LDA gives Sn3ZnO4 (space group I4mm) (remark: doubtful: the cell is unstable against strain in DFT) an elastic modulus C11 of 186.6 GPa, an elastic modulus C12 of 1.41 GPa, an elastic modulus C13 of 9.37 GPa, an elastic modulus C33 of 39.45 GPa and an elastic modulus C44 of 5.83 GPa.

GGA-PBE gives magnesite (MgCO3) (space group R-3c) a cell parameter a of 4.685 Å and a lattice parameter c of 15.18 Å. Measurements on it find a = 4.635, c = 15.034 Å (calcite type, 300 K, hexagonal setting, energy-dispersive powder XRD).

r²SCAN gives ordered Mg0.5Zn0.5Sn2O5 (space group Amm2) a formation energy of -1.94 eV per atom.

GGA-PBEsol predicts that Sr6Ca5La3 (space group Pm) has an average DOS within approximately ±0.4 eV of the Fermi level of 1.556 states/eV per atom and an enthalpy of mixing ΔH_mix from the R3m end members Sr3Ca4 and Sr3La4 of 65.41 meV atom⁻¹.

LDA gives a slab cut parallel to the (100) plane of Mn2Fe3 (≈10-Å-thick layer, film plane {211} in the underlying cubic frame, outermost Mn exchanged for Co) (remark: doubtful: the cells may be in different spin or electronic states, so their differences needn't come from the stated change) a magnetic moment per atom of 0.23 μB/atom.

GGA-PBE predicts that a substitutional F dopant (F(C)) in a sheet of C (1/32 substitution) has an electron work function of 4.81 eV.

GGA-PBE gives Cs4Tl3InI8 (space group P-3m1) a cell volume per atom of 52.3 Å^3/atom.

GGA-PBE predicts that the ordered In0.5Al0.5P0.5Sb0.5 (11-20) surface (space group P3m1) (d_slab = 6.4 Å) has a specific surface energy of 0.32 J m⁻².

HSE gives the AlBN2 (11-20) surface (space group P3m1) (d_slab = 7.1 Å) a calculated electronic band gap of 3.62 eV.

GGA-PBEsol gives ScInN2 (space group C2/m) a formation energy of -0.90 eV per atom.

MACE-MPA-0 (machine-learned potential) predicts that PtPdGeSi (space group Pmn21) has a polycrystalline shear modulus in the Voigt-Reuss-Hill approximation of 50.40 GPa, an E_VRH of 135.3 GPa, a Poisson's ratio (Voigt–Reuss–Hill average) of 0.343, a vL (polycrystal) of 4.462 km/s, a transverse elastic wave velocity in the polycrystal of 2.183 km/s and an elastic-constant Debye temperature TD of 291.0 K.

r²SCAN gives Ni2Cu5 (space group C2/m) an average DOS within approximately ±0.2 eV of the Fermi level of 0.491 states/eV per atom.

SCAN predicts that AlB5O (space group C2/m) has an orientationally averaged effective hole mass (harmonic average) of 0.361 m_0.

SevenNet-0 (machine-learned potential) predicts that a neutral Ge-on-Si antisite defect (Ge(Si)) in ordered Ge0.5Si0.5O2 (space group Cmmm) (48-atom cell, chemical potentials of the pure elements) has an E_form of 3.04 eV.

HSEsol gives a Te atom occupying an I lattice site (Te(I)) (4-fold site) in CsI3 (space group Pnma) (4.17% Te doping) a calculated width of the largest electronic gap close to EF of 1.134 eV, a calculated energy separation between the highest filled and lowest empty states of 1.060 eV, a total spin moment per cell of 1 μB and a highest spin magnetic moment among all atomic sites of 0.248 μB. In experiments on undoped CsI3 (Pnma), the band gap is 1.79 eV (single crystal).

PET-OMat-S (machine-learned potential) gives a neutral Ge interstitial in SnGe5 (space group P3m1) (24-atom cell, Ge-rich) an E_form of 2.40 eV.

RPBE gives the neutral Cs vacancy (V(Cs)) in Cs2FeCdC6N6 (space group Fm-3m) (32-atom cell, chemical potentials of the pure elements) (remark: doubtful: it includes the strain energy of another functional's geometry) an E_form of 4.41 eV.

GGA-PBE predicts that RuPtAuCu (space group Pmm2) has an average DOS within approximately ±0.2 eV of the Fermi level of 1.093 states/eV per atom, a mean carrier speed at the Fermi energy of 2.460 10⁵ m/s, a spin polarisation of the electronic states near the Fermi level of 9.45 % and a highest spin magnetic moment among all atomic sites of 0.486 μB.

HSE predicts that the neutral Te vacancy (V(Te)) in a sheet of GaTe (36 atoms/cell) has a calculated width of the largest electronic gap close to EF of 1.004 eV and a calculated energy separation between the highest filled and lowest empty states of 1.004 eV.

GGA-PBE predicts that the Si2C (100) surface (space group Imm2) (d_slab = 9.7 Å) has a valence band maximum below the vacuum level of 5.36 eV.

HSE predicts that SnGeO4 (space group C2) has a calculated electronic band gap of 4.06 eV.

revPBE predicts that a neutral In-on-Ga antisite defect (In(Ga)) in hexagonal InGaO3 (30 atoms/cell) has a calculated width of the largest electronic gap close to EF of 1.677 eV and a calculated energy separation between the highest filled and lowest empty states of 1.677 eV. Experiment gives undoped InGaO3 (β-Ga2O3 type, C2/m) a band gap of 3.3 eV (approximate).

rev-vdW-DF2 gives a sheet of ScVAs2Br2 (space group Pm) (1 layer) (remark: doubtful) a CBM depth below vacuum of 4.99 eV.

r²SCAN gives monoclinic Ag2CO3 a formation energy of -0.87 eV per atom. Experiment gives it a formation enthalpy of -506.3 kJ/mol (298 K).